CsCu2I3 [Cmcm] by vdW-DF3-opt2 -> formation enthalpy -0.63 eV per atom
kotoite-type Ni3(BO3)2 by RPBE -> cell volume per atom 9.6 Å3/atom [observed: volume = 9.07 Å³/atom (diffraction)]
CrP4 [C2/c] by OFR2 -> longitudinal sound velocity 8.33 km s⁻¹, transverse sound speed cT 5.19 km s⁻¹, Debye temperature θD 684 K
C14 HfAl2 [P63/mmc] by rev-vdW-DF2 -> a-axis length 5.230 Å, c-axis lattice parameter 8.667 Å [observed: a = 5.25, c = 8.68 Å]
NaNO2 [Imm2] by RPBE -> formation enthalpy -0.78 eV per atom [observed: formation enthalpy = -358.7 kJ/mol (298 K)]
tetragonal CsPb2Br5 [I4/mcm] by SCAN -> cell volume per atom 34.8 Å3/atom
TlTaS3 [Pnma] by MS2 -> cell volume per atom 23.3 Å3/atom [observed: volume = 22.97 Å³/atom (diffraction)]
Tl4Ta2S11 [P-1] by vdW-DF3-opt2 -> formation enthalpy -0.61 eV per atom
MnP-type PtSi by MS2 -> a-axis length 5.575 Å, b lattice parameter 3.602 Å, c-axis lattice parameter 5.906 Å [observed: a = 5.577 Å (diffraction, on the paper's own axes)]
LiBa4Ga5Se12 [P-421c] by r²SCAN+rVV10 -> cell volume per atom 27.5 Å3/atom [observed: volume = 27.35 Å³/atom (93 K, diffraction)]
rock-salt NaBr by revPBE -> rigidity modulus μ of the isotropic aggregate 9.73 GPa, polycrystalline Young's modulus E 24.3 GPa, isotropic Poisson's ratio 0.248, elastic constant C11 29.9 GPa, elastic constant C12 9.1 GPa, elastic constant C13 9.1 GPa [observed: shear modulus = 11.57 GPa (rock salt, 295 K, Hill average of single-crystal constants, ultrasonic pulse), Young's modulus = 28 GPa (cubic, 293 K, polycrystalline average calculated from single-crystal elastic data), Poisson's ratio = 0.26 (cubic, polycrystal, 293 K), C11 = 48 GPa (4.2 K), C12 = 10.13 GPa (NaCl type, single crystal, 298 K, adiabatic)]
GaCl3 [C2/m] by r²SCAN -> formation enthalpy -1.30 eV per atom [observed: formation enthalpy = -525 kJ/mol (298 K, thermochemical tables)]
rock-salt RbCl [Fm-3m] by r²SCAN+rVV10 -> highest phonon frequency as q → 0 including the nonanalytic term 179 cm^-1, longitudinal optical phonon frequency at the Γ point 179 cm^-1 [observed: zone-centre LO phonon = 173 cm⁻¹ (infrared reflectivity oscillator fit)]
Mo2C [Pbcn] by optB86b-vdW -> cell volume per atom 12.4 Å3/atom
Cr2(SO4)3 [R-3] by GGA-PBE (remark: in its own antiferromagnetic order) -> magnetic moment 0.00 μB per atom
rutile-type CoF2 by vdW-DF2 -> Co spin moment 2.54 Bohr magnetons [observed: ordered moment = 2.57 μB (rutile, powder, for Co, neutron diffraction)]
NdFeO3 [Pnma] by LDA -> a-axis length 5.295 Å, b lattice parameter 7.486 Å, c-axis lattice parameter 5.324 Å [observed: a = 5.59, b = 7.76, c = 5.45 Å (orthorhombic perovskite, 300 K, Pnma setting, neutron powder diffraction, on the paper's own axes)]
NdGaO3 [Pnma] by GGA-PBEsol (remark: without LO-TO splitting) -> maximum zone-center phonon frequency (no LO-TO splitting) 668 cm^-1
Ce7Ni3 [P63mc] by GGA-PBEsol (remark: it relaxed far from the starting structure) -> cell volume per atom 21.9 Å3/atom
sylvanite (AgAuTe4) by rVV10 -> a-axis length 9.142 Å, b lattice parameter 4.552 Å, c-axis lattice parameter 10.432 Å, unit-cell angle β 124.23 degrees [observed: b = 4.478 Å (X-ray structure refinement, on the paper's own axes)]
olivine-type Cd2GeO4 [Pnma] by B3LYP -> formation enthalpy -1.49 eV per atom
vacancy-ordered double perovskite Cs2TeI6 by rev-vdW-DF2 -> computed energy band gap 1.10 eV [observed: optical gap = 1.59 eV (approximate, UV-visible diffuse reflectance)]
hcp Tb [P63/mmc] by BLYP -> bulk modulus K 38 GPa [observed: bulk modulus = 38.7 GPa (CRC handbook value)]
monazite-type PbCrO4 by revTPSS -> a-axis length 6.775 Å, b lattice parameter 7.451 Å, c-axis lattice parameter 8.757 Å, unit-cell angle β 126.74 degrees [observed: b = 7.406 Å (4.5 K, time-of-flight neutron powder diffraction, on the paper's own axes)]